Computed values

When TiAl2Ru3 (P4/mmm) is calculated with r2SCAN+SOC, the average volume per atom is 13.7 Å³/atom. We ran PBEsol on Mg8Si3Ge (Pm-3m) and found that its average volume per atom is 21.2 Å³/atom. We ran PET-OMAD-S (machine-learned potential) on Hf2ZrB6 (R-3m) and found that its average volume per atom is 9.9 Å³/atom. When In2NP (P-4m2) is calculated with PBEsol, the average volume per atom is 20.0 Å³/atom. We ran PET-MAD-S 1.6 (machine-learned potential) on hawleyite (CdS) and found that its average volume per atom is 25.4 Å³/atom. In experiments on it, the volume is 24.81 Å³/atom (diffraction). We ran PET-OMAD-S (machine-learned potential) on NaYS2 (R-3m) and found that its average volume per atom is 22.1 Å³/atom. In the lab, NaYS2 (R-3m) shows a volume of 22.49 Å³/atom (302 K, diffraction). When lonsdaleite Ge is calculated with PBE, the average volume per atom is 23.9 Å³/atom. Experimentally, Ge (Fd-3m) has a volume of 22.64 Å³/atom (298 K, diffraction). When B1 LiCl is calculated with PBEsol, the average volume per atom is 16.2 Å³/atom. When LiCl (Fm-3m) is measured, the volume is 17.00 Å³/atom (diffraction). When 2H-SnS2 (P-3m1) ((0001) in-plane biaxial strain of +1%) is calculated with r2SCAN+D3(BJ), the average volume per atom is 23.2 Å³/atom. When Rh2AlZn (P4/mmm) is calculated with PBEsol, the average volume per atom is 13.1 Å³/atom. When wurtzite BeO ((0001) in-plane biaxial strain of -1.5%) is calculated with Tersoff (force field), the average volume per atom is 7.2 Å³/atom. When unstrained BeO (P63mc) is measured, the volume is 6.90 Å³/atom (diffraction). We ran r²SCAN on rock-salt ScS (Fm-3m) (uniaxial strain ε = +2.4% along [001]) and found that its average volume per atom is 18.0 Å³/atom. In experiments on unstrained ScS (Fm-3m), the volume is 17.23 Å³/atom (diffraction). When WMoN (R3m) is calculated with PBEsol, the average volume per atom is 11.8 Å³/atom. We ran r²SCAN on 3C-SiC (P = 4 GPa) and found that its average volume per atom is 10.1 Å³/atom. In experiments on SiC (F-43m) at ambient pressure, the volume is 10.35 Å³/atom (diffraction). When Ti2PtAl (P3m1) is calculated with r²SCAN, the average volume per atom is 16.0 Å³/atom. We ran PBEsol+D3(BJ) on BeCdSSe (P3m1) ((0001) in-plane biaxial strain of -1.2%) and found that its average volume per atom is 19.5 Å³/atom. When Ti3CdC (Pm-3m) is calculated with PET-OMAD-S (machine-learned potential), the average volume per atom is 14.7 Å³/atom. We ran PBE on Ca2SeS (P4/mmm) and found that its average volume per atom is 25.2 Å³/atom. We ran revPBE+D3(BJ) on NaInO2 (R-3m) and found that its average volume per atom is 15.4 Å³/atom. When InAlO3 (R3m) ((0001) in-plane biaxial strain of -1.2%) is calculated with PBEsol, the average volume per atom is 10.7 Å³/atom. When Cu2Al3 (P-3m1) ((0001) in-plane biaxial strain of -2%) is calculated with EAM (force field), the average volume per atom is 13.5 Å³/atom. When Ti2Cd (I4/mmm) is calculated with LDA, the average volume per atom is 17.0 Å³/atom. As measured, it has a volume of 18.36 Å³/atom (diffraction). We ran LDA on BV2 (P-3m1) and found that its average volume per atom is 10.8 Å³/atom. When face-centered cubic Pd is calculated with PBE, the average volume per atom is 15.4 Å³/atom. In experiments on it, the volume is 14.75 Å³/atom (diffraction). We ran PBEsol on NbMoN (P3m1) and found that its average volume per atom is 12.7 Å³/atom. When AgAlTe2 (I-42d) is calculated with PBE, the average volume per atom is 31.5 Å³/atom. As measured, it has a volume of 29.31 Å³/atom (diffraction). When ZB InP (uniaxial strain ε = +1.2% along [110]) is calculated with TPSS, the average volume per atom is 26.4 Å³/atom. Experimentally, unstrained InP (F-43m) has a volume of 25.27 Å³/atom (diffraction). When Ga3P2Sb (P3m1) is calculated with PET-OMAD-S (machine-learned potential), the average volume per atom is 22.7 Å³/atom. When Ca3PbSe4 (Pm-3m) is calculated with PET-OMAD-S (machine-learned potential), the average volume per atom is 26.2 Å³/atom. When hexagonal NbB2 is calculated with PBE, the average volume per atom is 9.3 Å³/atom. We ran PET-MAD-S 1.6 (machine-learned potential) on Zr2RuC (P63/mmc) and found that its average volume per atom is 15.7 Å³/atom. When Cs2GeH6 (Fm-3m) is calculated with PBEsol, the average volume per atom is 16.6 Å³/atom.